DFT results

r2SCAN predicts that LuCd4O(BO3)3 (Cm) has a unit-cell parameter a of 7.920 angstrom, a b-axis length of 15.716 angstrom, a c-axis lattice parameter of 3.444 angstrom and an interaxial angle β of 99.70 deg.
r2SCAN predicts that CeAl2 (Fd-3m) has a spin moment of cerium of 0.95 μ_B. When CeAl2 (Fd-3m) is measured, the ordered moment is 0.63 μB (for Ce, average ordered moment, modulated structure).
HSE06+D3 gives AgBiP2S6 (P-1) an atomic volume of 20.7 Å3/atom. In experiments on it, the volume is 21.67 Å³/atom (293 K, diffraction).
HSE06 predicts that LuNiSi$_{3}$ (Cmmm, No. 65) has a formation energy from the elements of -0.69 eV per atom.
AM05 predicts that NaCl-type RbBr has a computed minimum vertical gap between the valence and conduction bands of 4.31 eV. As measured, it has a band gap of 7.2 eV (rock salt, mostly low-temperature values).
r2SCANh gives CsGdHgSe$_{3}$ (Cmcm, No. 63) (remark: in its own antiferromagnetic order) a net magnetic moment μ of 0.00 μB/atom.
vdW-DF-cx predicts that EuZn$_{2}$P$_{2}$ (P$\bar{3}$m1, No. 164) has a spin moment of europium of 6.69 μ_B.
revPBE predicts that LaCuOSe (P4/nmm, No. 129) has a unit-cell parameter a of 4.103 angstrom and a c-axis lattice parameter of 8.958 angstrom. Experiment gives it a = 4.066, c = 8.812 Å.
BEEF-vdW gives Mn3Ta2O8 (I41/a) an atomic volume of 12.5 Å3/atom. Experiment gives it a volume of 11.81 Å³/atom (100 K, diffraction).
HSE06 gives PrB6 (Pm-3m) (on the r2SCAN structure) (remark: 4f levels left out) a computed bandgap energy of 0.00 eV.
HLE17 gives cristobalite-like BPO$_{4}$ (geometry optimized with r2SCAN) a computed bandgap energy of 8.73 eV.
r2SCAN gives Cs$_{2}$CuNbSe$_{4}$ (Fddd, No. 70) a formation energy from the elements of -1.18 eV per atom.